First-principles data

Compound, Symmetry, System, Method, Volume per atom [Å^3/atom], measured
SiHBr3, P63, at 8 GPa, HSE06+D3, 20.8, -
Zn3CdS3Se, Pmm2, -, PET-OMAD-S (machine-learned potential), 21.3, -
C10H8Br2Cl2P2Pt, P-1, -, HSE06+D3(BJ), 13.7, -
Al2In2STe3, P3m1, -, rev-vdW-DF2, 31.3, -
intermetallic RbPbBi, P6_3mc, +1% biaxial strain in the (11-20) plane, HSE06, 43.6, -
intermetallic Sr2Pt3LiBi4, P-4m2, -, HSE06, 25.6, -
cubic double perovskite strontium aluminum tantalate, -, +0.5% biaxial strain in the (110) plane, PBEsol, 11.8, -
intermetallic SrCa3MgIn3, R-3m, R-3m order with 25% unlike pairs, SevenNet-0 (machine-learned potential), 30.4, -
Ga2Ag2SSe3, P1, P1 order with 50% unlike pairs, PBEsol, 23.2, -
CuMo4GeC2, P-6m2, -, r2SCAN+SOC, 13.0, -
Y3RuSn3Ge2 (yttrium ruthenium tin germanide), P-62m, +1.5% uniaxial strain along [1-100], PET-OMat-S (machine-learned potential), 22.7, -
bcc elemental chromium, -, -, PET-MAD-S 1.6 (machine-learned potential), 11.4, volume 11.99 Å³/atom (diffraction)